Calculated properties

compound	space group	case	theory	remark	result	measured
2H-SiC	P63mc	O substituting for C, 1 in 18	TPSS	-	theoretical maximum gap around the Fermi energy 1.079 eV; theoretical energy of the lowest unoccupied state relative to the highest occupied state 0.274 eV	undoped SiC (2H, P63mc): band gap 3.2 eV
Ga2In2S3Se3	R3	S_Se⁰, 40 atoms/cell	hybrid DFT (HSE06)	-	theoretical maximum gap around the Fermi energy 0.426 eV; theoretical energy of the lowest unoccupied state relative to the highest occupied state 0.426 eV	-
stishovite (silicon dioxide)	P42/mnm	Na_Si, x_Na = 6.25%	mBJ	-	theoretical maximum gap around the Fermi energy 5.529 eV; theoretical energy of the lowest unoccupied state relative to the highest occupied state 0.000 eV	undoped SiO2 (P42/mnm): optical gap 8.75 eV (single crystal, 290 K, optical absorption threshold)
Ga2Te5 (digallium pentatelluride)	I4/m	In_Ga, 1-in-8 replacement	r2SCANh	-	theoretical maximum gap around the Fermi energy 1.740 eV; theoretical energy of the lowest unoccupied state relative to the highest occupied state 1.740 eV	Ga2Te5 (I4/m): smallest direct gap 1.36 eV (film, optical absorption corrected for scattering)
Co3RhSb12	R-3	As_Sb (next to 1 Co, 1 Rh and 2 Sb), 1-in-24 replacement	LC-ωPBE	-	theoretical maximum gap around the Fermi energy 4.077 eV; theoretical energy of the lowest unoccupied state relative to the highest occupied state 4.077 eV	-
SnCdGe2O7	Imma	Cu_Cd, 1-in-4 replacement	hybrid DFT (HSE06)	doubtful: the cell's symmetry or starting geometry may have kept it from a lower structure	theoretical maximum gap around the Fermi energy 2.538 eV; theoretical energy of the lowest unoccupied state relative to the highest occupied state 2.538 eV	-
WMnCa2O6	P21/c	Vac_O⁰ (next to 1 Ca, 1 Mn and 1 W), 40 atoms/cell	hybrid DFT (HSE06)	not the ground state	theoretical maximum gap around the Fermi energy 1.321 eV; theoretical energy of the lowest unoccupied state relative to the highest occupied state 1.321 eV; total spin moment per cell 18 Bohr magnetons; largest on-site spin moment 4.364 Bohr magnetons	-
InAg2AsTe4	I-4	-	WC	-	theoretical maximum gap around the Fermi energy 0.600 eV; theoretical energy of the lowest unoccupied state relative to the highest occupied state 0.600 eV	-
Hg3Cd2STe4	Cm	Vac_Cd⁰ (next to 3 S and 1 Te), 30 atoms/cell	DFT (r2SCAN)	-	theoretical maximum gap around the Fermi energy 0.348 eV; theoretical energy of the lowest unoccupied state relative to the highest occupied state 0.000 eV	-
TiHfPb2O6	Cm	Vac_O⁰ (site 2 of 4), 30 atoms/cell	hybrid DFT (HSE06)	doubtful	theoretical maximum gap around the Fermi energy 1.637 eV	-
GaZn2AgSe4	Pm	Cd_Ga, 1-in-4 replacement	hybrid DFT (HSE06)	-	theoretical maximum gap around the Fermi energy 0.730 eV; theoretical energy of the lowest unoccupied state relative to the highest occupied state 0.000 eV	-
AlLiRb2H6	P-3m1	Al_Li⁰, 60 atoms/cell	B3PW91	-	theoretical maximum gap around the Fermi energy 2.192 eV; theoretical energy of the lowest unoccupied state relative to the highest occupied state 1.363 eV	-